Computed values

Within HSE06 hybrid DFT, TiV2Cu [F-43m] is found to have a calculated band gap of 0.00 eV.

Within r2SCAN meta-GGA, Sc2InN3 [Immm] (+3% [100] uniaxial strain) is found to have a lattice constant a of 3.335 Å, a lattice constant b of 4.521 Å, a lattice constant c of 9.627 Å, a density of 5.646 g/cm³, a mean distance to the nearest neighbour of 2.255 Å and a shortest distance from Sc to its first shell of neighbours of 2.252 Å.

In2GaAlP4 [P3m1] (6 GPa) was studied in HSE06 hybrid DFT (remark: without LO-TO splitting), where its highest zone-center phonon equals 478 cm-1.

CuAu-ordered CuInS2 was studied in PET-MAD-S 1.6+D3(BJ) (machine-learned potential) (remark: without LO-TO splitting), where its highest zone-center phonon equals 312 cm-1. When CuInS2 (I-42d) is measured, the highest zone-centre phonon is 328 cm⁻¹ (infrared spectroscopy).

CaF2-type CoSi2 (biaxially strained by +2% in the (001) plane) was studied in LAK, where its density of states within about 0.2 eV of the Fermi level equals 0.337 states/eV per atom, its mean Fermi velocity equals 7.501 10⁵ m/s, its energy relative to the unstrained cell equals 5.348 meV/atom and its mean in-plane stress, positive in tension equals 3.959 GPa.

CSbO3 [R-3m] (same cell size and shape as CBiO3) was studied in HSE06+D3, where its lowest optical phonon at the zone centre (negative if imaginary) equals -191.4 cm⁻¹.

Within DFT (PBEsol), YCu3Al2 [P6/mmm] (remark: without LO-TO splitting) is found to have a highest zone-center phonon of 357 cm-1.

Within optB86b-vdW, NaMnCl3 [R-3] (ε_biax = +3% in the (11-20) plane, all other strains zero) is found to have a calculated band gap of 2.20 eV.

Within rMS-RPBEl, LiTaRuSi [F-43m] is found to have a formation energy of -0.47 eV/atom.

Cs2PoBrCl5 [I4mm] (biaxially strained by +3% in the (100) plane) was studied in DFT-LDA, where its volume equals 31.5 Å³/atom.

Within DFT (PBEsol), RuO2 [Pa-3] is found to have a bulk modulus of 315 GPa. In experiments on it, the bulk modulus is 399 GPa (cubic Pa-3).

Within HSE06 hybrid DFT, ScRuNiGa [F-43m] is found to have an elastic constant C44 of 93.63 GPa, a Poisson's ratio (Hill average) of 0.276, a longitudinal speed of sound in a polycrystal of 5.929 km/s, a transverse speed of sound in a polycrystal of 3.297 km/s and an elastic Debye temperature of 452.6 K.